{"formula": "AlCu", "sg": "R-3m, rhombohedral", "case": "(0001)-plane biaxial strain: -3%", "xc": "EAM (force field)", "energy relative to the unstrained structure [meV per atom]": 27.97, "mean in-plane stress σ∥ (positive = tensile) [GPa]": -12.41}
{"formula": "Sn4C3Ge", "sg": "P3m1, trigonal", "xc": "DFT-r2SCAN", "electronic density of states near the Fermi level (within about 0.2 eV) [states/eV per atom]": 0.208}
{"formula": "LaAgSeTe", "sg": "R3m, rhombohedral", "xc": "r2SCAN+D3(BJ)", "remark": "doubtful: the cell's symmetry or starting geometry may have kept it from a lower structure", "harmonic mean of the directional hole effective masses [m0]": 0.645}
{"formula": "Ni2PI", "sg": "P-6m2, hexagonal", "xc": "vdW-DF-cx", "minimum optical phonon frequency ω_min at the Γ point (imaginary modes negative) [cm^-1]": 35.54}
{"formula": "HTT La2CuO4", "case": "(001)-plane biaxial strain: +2%", "xc": "SevenNet-0 (machine-learned potential)", "average volume per atom [Å^3/atom]": 14, "experiment": "unstrained La2CuO4 (Cmce): volume 13.63 Å³/atom (diffraction)"}
{"formula": "Ta2Ga3", "sg": "P4/m, tetragonal", "xc": "PET-OMat-S (machine-learned potential)", "elastic stiffness constant C44 [GPa]": 67.84}
{"formula": "GaAl2N3", "sg": "C222, orthorhombic", "case": "P = 5 GPa", "xc": "DFT-r2SCAN", "average electron effective mass [m0]": 0.38}
{"formula": "TaPtS4", "sg": "P2/m, monoclinic", "case": "P = 1.5 GPa", "xc": "DFT (LDA)", "calculated bandgap [eV]": 0.0}
{"formula": "ordered Sn0.75Si0.75Ge0.5C", "sg": "P3m1, trigonal", "case": "-0.5% [1-100] uniaxial strain", "xc": "rev-vdW-DF2", "electronic density of states near the Fermi level (within about 0.4 eV) [states/eV per atom]": 0.150, "energy relative to the unstrained structure [meV per atom]": 0.162, "uniaxial stress (tension positive) [GPa]": -0.685}
{"formula": "BaPbSn2O6", "sg": "I4mm, tetragonal", "xc": "DFT (LDA)", "remark": "doubtful: it includes the strain energy of another functional's geometry", "enthalpy of formation [eV/atom]": -2.1}
{"formula": "Na3PdNiO4", "sg": "Cmcm, orthorhombic", "xc": "PBE+U", "max. atomic spin moment ms [μ_B]": 1.060}
{"formula": "Sn3SiSe8", "sg": "Immm", "xc": "DFT-PBE", "enthalpy of formation [eV/atom]": -0.1}